First-principles data

tetragonal CdBeS2 (space group I-42d, No. 122)
functional: DFT-HSE06
theoretical E_g: 3.55 eV

trigonal germanium diiodide (space group P-3m1, No. 164)
functional: r2SCAN+rVV10
average volume per atom: 35.6 Å^3/atom
measured: GeI2 (P-6m2): volume 32.94 Å³/atom (diffraction)